SrAl₂HfO₆ (No. 155) was studied in DFT-LDA, where its calculated minimum direct band gap equals 3.786 eV.
Within GGA-PBEsol, Ti₄NiP (No. 124) (biaxially strained by +1.5% in the (100) plane) is found to have a c of 4.959 Å, a density of 5.363 g/cm³, an avg. NN distance rNN of 2.520 Å, a smallest first-neighbour distance of nickel of 2.479 Å and a d_max from Ni to its first coordination shell of 2.574 Å.
When unstrained PbI2 (2H, P-3m1) is measured, the electronic permittivity is 6.1 (in the basal plane). When unstrained PbI2 (P-3m1) is measured, the refractive index is 2.7. Within PBE+D3(BJ), 2H-PbI₂ ((0001) plane strained biaxially by -3.6%, remaining dimensions unchanged) is found to have a lowest zone-center optical phonon frequency (negative if imaginary) of 68.08 1/cm, a relative permittivity εr (electronic contribution, averaged over directions) of 6.897 and a directionally averaged long-wavelength refractive index of 2.626.
Pb₂TiSnO₆ (No. 123) was studied in MACE-MPA-0 (machine-learned potential), where its polycrystalline shear modulus in the Voigt-Reuss-Hill approximation equals 80.81 GPa, its Young's modulus E in the Hill approximation equals 207.7 GPa, its second-order elastic constant C11 equals 274.2 GPa, its second-order elastic constant C12 equals 109.2 GPa, its second-order elastic constant C13 equals 106.2 GPa and its second-order elastic constant C33 equals 259.2 GPa.
CoNi₂Cu (No. 10) ((010) plane strained biaxially by -3.6%, remaining dimensions unchanged) was studied in GGA-PBEsol, where its avg. NN distance rNN equals 2.364 Å, its smallest first-neighbour distance of nickel equals 2.364 Å and its d_max from Ni to its first coordination shell equals 2.442 Å.
Within MACE-MPA-0 (machine-learned potential), Zn₃SeTe₂ (No. 119) is found to have a formation energy of -0.55 eV atom⁻¹.
Ga₂AlPAs₂ (No. 156) (biaxially strained by -0.75% in the (112̄0) plane) was studied in MACE-MPA-0 (machine-learned potential), where its volume per atom equals 22.3 Å3/atom.
LuSc₂N₃ (No. 71) was studied in GGA-PBE, where its lattice parameter a equals 3.254 Å, its b equals 4.614 Å, its c equals 9.766 Å, its density equals 6.950 g/cm³, its avg. NN distance rNN equals 2.273 Å and its smallest first-neighbour distance of nitrogen equals 2.256 Å.
Measurements on WSSe (P3m1) find an optical gap of 1.9 eV (film, 1 layer, 0 K, photoluminescence). WSSe (No. 187) (P6̄m2 ordering, 5% unlike pairs) was studied in HSE, where its calculated energy band gap equals 1.07 eV.
Pt2Ru2GeSi3 (Pm) was studied in SevenNet-0 (machine-learned potential), where its bulk modulus K equals 126 GPa.
NaBiS₂ (No. 166) (biaxially strained by +1.6% in the (0001) plane) was studied in GGA-PBE, where its effective mass of electrons equals 0.25 m₀.
Within PET-OMAD-S (machine-learned potential), hcp Ti (remark: without LO-TO splitting) is found to have a top zone-centre optical mode of 228 1/cm.